ZnCuHf4 (space group P4/mmm) by HSE06 → bulk modulus 115 GPa
Al6PAs2Sb3 (space group P3m1) by PBEsol → θD from elastic constants 327.3 K
Y2In2GaN5 (space group R-3m) by PBEsol → C13 97.13 GPa, C33 323.1 GPa, C44 71.16 GPa, Poisson's ratio from the Hill-averaged bulk and shear moduli 0.325, speed of sound (longitudinal, polycrystalline) 6.142 km/s, transverse acoustic velocity vT in polycrystalline form 3.129 km/s
GaIr (space group Pnma) by HSE06 → atomic volume 15 Å³/atom; vs experiment: GaIr (Pm-3m): volume 13.55 Å³/atom (diffraction)
GaCs4I5 (space group I4) by LDA (remark: doubtful: it includes the strain energy of another functional's geometry) → formation enthalpy -1.5 eV/atom
NiFe2Mn (space group R-3m) by PBEsol (remark: doubtful) → C12 136.4 GPa, C13 85.72 GPa, C33 470.3 GPa, C44 112.3 GPa, highest spin magnetic moment among all atomic sites 1.368 μ_B, Poisson's ratio from the Hill-averaged bulk and shear moduli 0.244
SiGe (space group P63mc), -0.5% biaxial strain in the (10-10) plane by r²SCAN → softest optical mode frequency at q = 0 (negative if unstable) 66.88 cm-1
BaPd2Zn2 (space group Fmmm) by MACE-MPA-0 (machine-learned potential) → atomic volume 22 Å³/atom
InCd2AgS4 (space group I-42m), at 3 GPa by evGW0@PBEsol → calculated bandgap 1.7 eV
Ga4AlP2BiSb2 (space group Cm) by TPSS (remark: doubtful: it includes the strain energy of another functional's geometry) → mixing energy relative to Ga4AlP2Sb3 and Ga4AlP2Bi3 in the Cm structure 4.104 meV/atom
SnCdLiNaS3Se (space group P1) by PET-OMat-S+D3(BJ) (machine-learned potential) → G_VRH 9.12 GPa, aggregate Young's modulus Y (VRH) 25.29 GPa, max. Γ phonon freq. (computed cell) 371.3 cm-1, Poisson's ratio from the Hill-averaged bulk and shear moduli 0.387, speed of sound (longitudinal, polycrystalline) 3.685 km/s, transverse acoustic velocity vT in polycrystalline form 1.585 km/s
Cu2TlCsBr3Cl (space group P1), -1.2% biaxial strain in the (001) plane by r²SCAN → atomic volume 34 Å³/atom